First-principles data

Task: estimate the LDA result for ZrN in P63/mmc.
Answer: lowest optical phonon at the zone centre (negative if imaginary) 184.9 cm⁻¹

Q: What does MACE-MPA-0 (machine-learned potential) give for TiTaVSi6 in P2 (-2% (001) biaxial strain)?
A: The volume is 13 Å³/atom.

Task: estimate the PBE result for Pb2ZrTiO6 in I4mm.
Answer: volume 14 Å³/atom

Task: estimate the PET-OMAD-S (machine-learned potential) result for In4Ga3Sb7 in R3m (ordering with R3m symmetry, 29% of pairs unlike) (remark: without LO-TO splitting).
Answer: highest zone-center phonon 207 cm-1

Q: What does LDA give for LaScO3 in P3m1?
A: The computed band gap is 3.4 eV.
Experiment gives LaScO3 (Pnma) a band gap of 6.0 eV (onset of optical conductivity).

Task: estimate the r2SCAN result for Ni3Cu3Sn2 in Pm (under uniaxial strain of +2% in the [100] direction).
Answer: density of states within about 0.2 eV of the Fermi level 0.480 states/eV per atom, energy relative to the unstrained cell 1.793 meV/atom and uniaxial stress, positive in tension 2.136 GPa

Task: estimate the Stillinger-Weber (force field) result for Cd3HgZn2Te6 in Cm.
Answer: lowest optical phonon at the zone centre (negative if imaginary) 44.71 cm⁻¹

Task: estimate the rigid-ion Morse (force field) result for Zr3GeO8 in Immm (under uniaxial strain of -2% in the [010] direction).
Answer: energy relative to the unstrained cell 7.868 meV/atom and uniaxial stress, positive in tension -10.78 GPa

Q: What does PBE give for Re5Ni10In4Sb in R-3m?
A: The formation energy is 0.3 eV/atom.

Q: What does HSE06@PBE give for WSSe in P-3m1 (under uniaxial strain of -1% in the [11-20] direction)?
A: The computed band gap is 1.2 eV.
In experiments on WSSe (P3m1), the optical gap is 1.89 eV (film, 1 layer, 4 K, reflectance contrast and photoluminescence).

Task: estimate the PBEsol result for CoPtPdNi in Pmmm.
Answer: density of states within about 0.2 eV of the Fermi level 1.387 states/eV per atom, mean Fermi velocity 2.745 10⁵ m/s, spin polarisation near the Fermi level -68.23 % and largest spin moment on one atom 1.885 μB

Q: What does r2SCAN+rVV10 give for SnC in P63/mmc?
A: The computed smallest direct gap is 0.337 eV.

Task: estimate the PBE result for PtPdTe2Se2 in Pm.
Answer: volume 23 Å³/atom

Task: estimate the PBEsol result for RbAlO2 in Fd-3m (+1.6% (111) biaxial strain, out-of-plane dimension fixed).
Answer: mean distance to the nearest neighbour 2.160 Å, shortest distance from Al to its first shell of neighbours 1.756 Å and longest distance from Al to its first shell of neighbours 1.771 Å

Q: What does PBE give for NiAs-type TiSb in P63/mmc?
A: The lowest optical phonon at the zone centre (negative if imaginary) is 136.9 cm⁻¹.

Q: What does MACE-MPA-0 (machine-learned potential) give for C54 TiSi2 (under uniaxial strain of -0.5% in the [001] direction)?
A: The volume is 14 Å³/atom.
In the lab, unstrained TiSi2 (Fddd) shows a volume of 14.14 Å³/atom (diffraction).